When TaNbP2 (space group P3m1) is calculated with vdW-DF-C09, the average Fermi velocity is 2.177 10⁵ m/s. We ran r2SCAN+rVV10 on CSi9 (space group R3m) (remark: doubtful: it includes the strain energy of another functional's geometry) and found that its formation enthalpy is 0.19 eV per atom. When BrLuPSn (space group R3m) is calculated with r2SCAN meta-GGA, the average DOS within approximately ±0.2 eV of the Fermi level is 0.523 states/eV per atom and the average Fermi velocity is 2.595 10⁵ m/s. In the lab, InN (wurtzite, P63mc) shows a bulk modulus of 125 GPa (X-ray diffraction). We ran DFT (PBE) on InN (space group P6_3/mmc) and found that its bulk modulus is 148 GPa. When CN3Nb2Ti2 (space group Pmmm) (+1% biaxial strain parallel to (100)) is calculated with DFT (PBEsol), the calculated electronic band gap is 0.00 eV. When TiW (space group Cmmm) (-0.8% biaxial strain parallel to (010)) is calculated with TPSS, the average DOS within approximately ±0.2 eV of the Fermi level is 1.356 states/eV per atom and the average Fermi velocity is 4.066 10⁵ m/s. When NbSe8TaW2 (space group P3m1) is calculated with r2SCAN meta-GGA, the average DOS within approximately ±0.4 eV of the Fermi level is 0.350 states/eV per atom. When NbP (I41md) is measured, the C11 is 350 GPa (tetragonal non-centrosymmetric, single crystal, 77 K, ultrasound pulse-echo) and the C33 is 280 GPa (tetragonal, 1.8 K, ultrasound pulse-echo with density). When NbP (space group I4_1md) is calculated with optB88-vdW, the isotropic shear modulus μ (Hill approximation) is 104.4 GPa, the VRH Young's modulus is 263.2 GPa, the elastic stiffness coefficient c11 is 324.8 GPa, the elastic stiffness coefficient c12 is 136.5 GPa, the elastic stiffness coefficient c13 is 120.0 GPa and the elastic stiffness coefficient c33 is 260.3 GPa. We ran r2SCAN+D3(BJ) on an ultrathin sheet of Bi2SeTe2 (biaxially strained in plane by +0.8%) and found that its VBM depth below vacuum is 5.70 eV. Experiment gives MoS2Se2W (alloy, P63/mmc) an optical gap of 1.74 eV (nanostructure, UV-Vis absorbance). We ran HSE06 hybrid DFT on MoS2Se2W (space group P-6m2) and found that its calculated electronic band gap is 1.32 eV. When PbSSnTe (space group Pmm2) is calculated with r2SCAN meta-GGA, the average volume per atom is 31.4 A^3/atom. We ran r2SCAN meta-GGA on C3GeSi4 (space group Amm2) (ε_[001] = -2%, uniaxial) and found that its average DOS within approximately ±0.2 eV of the Fermi level is 0.090 states/eV per atom, its energy relative to the unstrained structure is 4.032 meV per atom and its applied uniaxial stress (σ > 0 for tension) is -4.881 GPa.